Tl2SbBi [P4/mmm] by PBE+D3(BJ) => bulk modulus 44 GPa
Al2GaYN4 [P-42m] by PBEsol => bulk modulus 165 GPa
Ta [Im-3m] by PBEsol => bulk modulus 208 GPa [observed: bulk modulus = 200 GPa]
Sn4CuAu2Co [P2/m] by SevenNet-l3i5 (machine-learned potential) => bulk modulus 82 GPa
VSi5C6 [P-4m2] by PET-OMAD-S (machine-learned potential) => bulk modulus 210 GPa
InSi2TaO8 [I-4m2] by MACE-MPA-0 (machine-learned potential) => bulk modulus 213 GPa
WMoCSi [Pmm2] by PBE => bulk modulus 249 GPa
ordered Cd0.25Zn0.75S0.75Se0.25 [Pm] by PBEsol => bulk modulus 70 GPa
ordered MnS0.5Te0.5 [Pm] by PET-OMat-S (machine-learned potential) (remark: doubtful: it relaxed to a cell whose proportions differ from the given one's by over 8%) => bulk modulus 27 GPa
AgLiCl2 [P4/mmm] by PET-OMat-S (machine-learned potential) => bulk modulus 35 GPa
PtAgCuTa [Pmmm] by EAM (force field) => bulk modulus 160 GPa
hcp Au by PBEsol => bulk modulus 174 GPa [observed: Au (fcc, Fm-3m): bulk modulus = 167 GPa (298 K)]
GeSi5C6 [P3m1] by PET-OMAD-S+D3(BJ) (machine-learned potential) => bulk modulus 214 GPa
TiSrO3 [R3m] by rigid-ion Morse (force field) (remark: doubtful) => bulk modulus 169 GPa [observed: TiSrO3 (cubic perovskite, Pm-3m): bulk modulus = 177 GPa (298 K)]
ScTi6V [P-6m2] by PET-OMAD-S (machine-learned potential) => bulk modulus 104 GPa
TaAlLiP3 [Ama2] by PET-MAD-S 1.6 (machine-learned potential) => bulk modulus 59 GPa
Al3As2Sb [I-4m2] by PBE => bulk modulus 60 GPa
Al2NP [R-3m] by PBE => bulk modulus 143 GPa
rutile SnO2 [P42/mnm] by r2SCAN => bulk modulus 209 GPa [observed: bulk modulus = 211.73 GPa (rutile, 298 K, isothermal, Hill average from single-crystal constants, ultrasonic pulse)]
SnMgCSe [R3m] by PBEsol => bulk modulus 50 GPa
ordered In0.5Ga0.5AlO3 [Cm] by MACE-MPA-0 (machine-learned potential) => bulk modulus 152 GPa
TaSiC2 [P6_3mc] by MACE-MPA-0 (machine-learned potential) => bulk modulus 163 GPa
Ni5Pt3PdFe3 [Pmmm] by EAM (force field) (remark: doubtful: it relaxed to a cell whose proportions differ from the given one's by over 8%) => bulk modulus 177 GPa
ZnCuO2 [P-4m2] by PBE => bulk modulus 127 GPa
NbLuO4 [Cmmm] by SevenNet-0 (machine-learned potential) => bulk modulus 172 GPa
MoTi [Cmmm] by PET-OMat-S (machine-learned potential) => bulk modulus 171 GPa
gamma-Si3N4 [Fd-3m] by PBE => bulk modulus 294 GPa [observed: bulk modulus = 300 GPa (γ (cubic spinel), polycrystal)]
Ag7Li [Fm-3m] by GFN1-xTB (tight binding) => bulk modulus 94 GPa
SnCdO2 [I4mm] by PBE+D3(BJ) => bulk modulus 80 GPa
Ni2PtCoFe6 [P4mm] by MACE-MPA-0 (machine-learned potential) => bulk modulus 184 GPa
ordered Ga2P0.5Sb0.5Bi [I-42m] by PET-OMAD-S (machine-learned potential) => bulk modulus 50 GPa
ordered GeTe0.5S0.5 [P4/mmm] by r2SCAN => bulk modulus 58 GPa